According to r²SCAN, P substituting for Se (next to 2 Sc and 1 Ti) in Sc3In3TiSe8 in R-3m (12.5% P) has a lattice parameter along the a axis of 7.701 Å, a length of lattice vector c of 21.77 Å, a mean dopant–neighbour distance over the 3 closest atoms of 2.614 Å and a change in cell volume per atom of -4.150 %. At the r²SCAN level, boron substituting for gallium (B<sub>Ga</sub>) in zinc-blende GaP (1/27 substitution) shows a lattice parameter along the a axis of 5.419 Å, a mean dopant–neighbour distance over the 4 closest atoms of 2.085 Å and a change in cell volume per atom of -1.790 %. According to r²SCAN, Nb<sub>5</sub>Ru<sub>6</sub>Pt in Immm has a lattice parameter along the a axis of 4.293 Å, a b of 6.820 Å, a length of lattice vector c of 12.78 Å, a crystallographic density D<sub>x</sub> of 11.24 g/cm3, a nearest-neighbor distance averaged over all atoms of 2.651 Å and a mean bond length at the Ru site for 13-fold coordination of 2.859 Å. Measurements on BaIrO3 (C2/c) find a = 5.746, b = 9.929, c = 14.343 Å (6-layer polytype, polycrystal, powder X-ray diffraction, on the paper's own axes). According to r²SCAN, BaIrO<sub>3</sub> in C2/c has a lattice parameter along the a axis of 5.742 Å, a b of 9.917 Å, a length of lattice vector c of 14.39 Å and a lattice angle β of the conventional cell of 91.67 deg. According to r2SCAN+D3(BJ), vanadium substituting for copper in CuSiO<sub>3</sub> in Pmma (25% V doping) (remark: not the ground state) has a lattice parameter along the a axis of 9.046 Å, a b of 2.847 Å, a length of lattice vector c of 4.507 Å and a mean dopant–neighbour distance over the 4 closest atoms of 1.942 Å. At the HSE06 level, phosphorus substituting for oxygen (P<sub>O</sub>) (3-fold site) in β-B<sub>2</sub>O<sub>3</sub> in Cmc2<sub>1</sub> (1/18 substitution) shows a lattice parameter along the a axis of 7.837 Å, a b of 4.710 Å, a length of lattice vector c of 4.241 Å, a mean dopant–neighbour distance over the 3 closest atoms of 1.853 Å and a change in cell volume per atom of 5.215 %. At the r²SCAN level, tin substituting for gallium (Sn<sub>Ga</sub>) (4-fold site) in Sr<sub>2</sub>Au<sub>4</sub>AgGa<sub>3</sub> in C222 (1/9 substitution) shows a lattice parameter along the a axis of 6.433 Å, a b of 6.418 Å, a length of lattice vector c of 10.71 Å, a mean dopant–neighbour distance over the 4 closest atoms of 2.882 Å and a change in cell volume per atom of 0.982 %. At the r²SCAN level, iron substituting for palladium (Fe<sub>Pd</sub>) (site 3 of 4) in HfPd<sub>9</sub>Zn<sub>2</sub> in P4/mmm (1/18 substitution) shows a lattice parameter along the a axis of 3.972 Å, a length of lattice vector c of 11.34 Å, a mean dopant–neighbour distance over the 12 closest atoms of 2.703 Å and a change in cell volume per atom of -0.590 %. At the PBEsol level, platinum substituting for nickel (Pt<sub>Ni</sub>) in Pd<sub>3</sub>Ni in I4/mmm (1/8 substitution) shows a lattice parameter along the a axis of 3.804 Å, a length of lattice vector c of 7.627 Å, a mean dopant–neighbour distance over the 12 closest atoms of 2.724 Å and a change in cell volume per atom of 0.994 %. At the r2SCAN+rVV10 level, arsenic substituting for selenium (As<sub>Se</sub>) (site 1 of 5) in Ge<sub>8</sub>SSe<sub>7</sub> in Cm (1/14 substitution) shows a lattice parameter along the a axis of 9.038 Å, a b of 7.509 Å, a length of lattice vector c of 10.86 Å, a mean dopant–neighbour distance over the 3 closest atoms of 2.509 Å and a change in cell volume per atom of -1.149 %. According to r²SCAN, osmium substituting for iron (Os<sub>Fe</sub>) (next to 8 Fe) in Fe<sub>2</sub>Si in P-3m1 (1/24 substitution) (remark: doubtful) has a lattice parameter along the a axis of 3.973 Å, a length of lattice vector c of 4.910 Å, a mean dopant–neighbour distance over the 8 closest atoms of 2.518 Å and a change in cell volume per atom of 5.433 %. At the r²SCAN level, Hf2Fe3Sn in P63/mmc shows a lattice parameter along the a axis of 5.109 Å and a length of lattice vector c of 8.470 Å. In experiments on TmPd2Sn (Fm-3m), a = 6.74 Å (diffraction). According to PBEsol, Heusler TmPd2Sn has a lattice parameter along the a axis of 6.668 Å. At the r2SCAN+D3(BJ) level, V<sub>2</sub>MoSe<sub>6</sub> in P-1 shows a lattice parameter along the a axis of 3.313 Å, a b of 7.417 Å and a length of lattice vector c of 8.111 Å. According to r²SCAN, boron substituting for gallium (B<sub>Ga</sub>) in chalcopyrite CuGaSe<sub>2</sub> in I-42d (1/10 substitution) has a lattice parameter along the a axis of 5.569 Å, a length of lattice vector c of 10.98 Å, a mean dopant–neighbour distance over the 4 closest atoms of 2.116 Å and a change in cell volume per atom of -2.437 %. Experiment gives MgSe (phase not stated) a density of 4.21 g/cm³. At the HSE06 level, MgSe in Cm shows a lattice parameter along the a axis of 7.300 Å, a b of 4.214 Å, a length of lattice vector c of 10.52 Å, a crystallographic density D<sub>x</sub> of 3.267 g/cm3, a nearest-neighbor distance averaged over all atoms of 2.573 Å and a mean bond length at the Se site for 4-fold coordination of 2.574 Å. In experiments on Zn2SiO4 (willemite, R-3), the density is 4 g/cm³. At the r²SCAN level, Zn2SiO4 in I-42m shows a lattice parameter along the a axis of 4.736 Å, a length of lattice vector c of 7.700 Å, a crystallographic density D<sub>x</sub> of 4.285 g/cm3, a nearest-neighbor distance averaged over all atoms of 1.730 Å and a minimum nearest-neighbour distance of 1.633 Å. At the PBEsol level, Co substituting for Ir in MnFeIrAl in R3m (1 in 8) (remark: doubtful) shows a lattice parameter along the a axis of 4.099 Å, a length of lattice vector c of 10.05 Å, a mean dopant–neighbour distance over the 8 closest atoms of 2.444 Å and a change in cell volume per atom of -1.286 %. According to HSE06, RbNbCl6 in R-3 has a lattice parameter along the a axis of 9.863 Å, a length of lattice vector c of 8.702 Å, a crystallographic density D<sub>x</sub> of 2.657 g/cm3, a nearest-neighbor distance averaged over all atoms of 2.501 Å and a minimum nearest-neighbour distance of 2.352 Å. According to r²SCAN, gallium substituting for cobalt (Ga<sub>Co</sub>) (site 2 of 2) in TiCo<sub>4</sub>Al<sub>5</sub> in P4/mmm (1/16 substitution) has a lattice parameter along the a axis of 2.821 Å, a mean dopant–neighbour distance over the 8 closest atoms of 2.553 Å and a change in cell volume per atom of 1.497 %. At the r²SCAN level, Sc4C2Bi in R-3m shows a lattice parameter along the a axis of 3.397 Å and a length of lattice vector c of 39.03 Å. At the r²SCAN level, CaMgP in I4/mmm shows a lattice parameter along the a axis of 4.128 Å and a length of lattice vector c of 14.95 Å. According to r²SCAN, Sb substituting for Bi in Y2Ge2Bi in P4/mbm (1 in 6) has a lattice parameter along the a axis of 7.658 Å, a length of lattice vector c of 4.115 Å, a mean dopant–neighbour distance over the 4 closest atoms of 3.040 Å and a change in cell volume per atom of -0.495 %. When SrGe (Cmcm) is measured, a = 4.808, b = 11.36, c = 4.169 Å (diffraction, on the paper's own axes). At the r²SCAN level, CrB-type SrGe in Cmcm shows a lattice parameter along the a axis of 4.829 Å, a b of 11.37 Å, a length of lattice vector c of 4.198 Å, a crystallographic density D<sub>x</sub> of 4.617 g/cm3, a nearest-neighbor distance averaged over all atoms of 2.962 Å and a minimum nearest-neighbour distance of 2.637 Å. According to r²SCAN, gold substituting for palladium (Au<sub>Pd</sub>) (site 1 of 2) in D024 TiPd<sub>3</sub> (8.33% Au doping) has a lattice parameter along the a axis of 5.518 Å, a length of lattice vector c of 9.076 Å, a mean dopant–neighbour distance over the 12 closest atoms of 2.779 Å and a change in cell volume per atom of 1.235 %. According to r²SCAN, Sb substituting for Pb (site 1 of 2) in KTlPb2Br6 in R3 (1 in 6) has a lattice parameter along the a axis of 8.005 Å, a length of lattice vector c of 20.82 Å, a mean dopant–neighbour distance over the 6 closest atoms of 2.953 Å and a change in cell volume per atom of -0.172 %. Experimentally, La2CrO6 (C2/c) has a = 14.319, b = 4.401, c = 8.482 Å (powder XRD, on the paper's own axes). According to HSE06, La<sub>2</sub>CrO<sub>6</sub> in C2/c has a lattice parameter along the a axis of 14.48 Å, a b of 4.390 Å, a length of lattice vector c of 8.445 Å, a crystallographic density D<sub>x</sub> of 5.518 g/cm3, a nearest-neighbor distance averaged over all atoms of 1.954 Å and a lattice angle β of the conventional cell of 107.3 deg. According to HSE06, In<sub>4</sub>GaPAs<sub>4</sub> in Cm has a lattice parameter along the a axis of 13.99 Å, a b of 4.228 Å, a length of lattice vector c of 10.37 Å, a crystallographic density D<sub>x</sub> of 5.341 g/cm3, a nearest-neighbor distance averaged over all atoms of 2.540 Å and a lattice angle β of the conventional cell of 119.4 deg. According to r²SCAN, indium substituting for magnesium (In<sub>Mg</sub>) in MgAlB<sub>4</sub> in P6/mmm (1/4 substitution) has a lattice parameter along the a axis of 3.044 Å, a length of lattice vector c of 6.786 Å, a mean dopant–neighbour distance over the 12 closest atoms of 2.554 Å and a change in cell volume per atom of 2.268 %. At the r²SCAN level, molybdenum substituting for tantalum (Mo<sub>Ta</sub>) in ScTaCr<sub>4</sub> in F-43m (12.5% Mo doping) shows a lattice parameter along the a axis of 6.950 Å, a mean dopant–neighbour distance over the 16 closest atoms of 2.903 Å and a change in cell volume per atom of -0.392 %. According to r2SCAN+D3(BJ), selenium substituting for sulfur (Se<sub>S</sub>) (site 3 of 4) in HfZr<sub>2</sub>TaS<sub>8</sub> in C2/m (1/16 substitution) has a lattice parameter along the a axis of 24.36 Å, a b of 3.579 Å, a length of lattice vector c of 6.217 Å, a mean dopant–neighbour distance over the 3 closest atoms of 2.665 Å and a change in cell volume per atom of 0.818 %. At the r²SCAN level, MoAl<sub>4</sub> in Cm shows a lattice parameter along the a axis of 5.238 Å, a b of 17.70 Å, a length of lattice vector c of 5.195 Å and a lattice angle β of the conventional cell of 99.65 deg.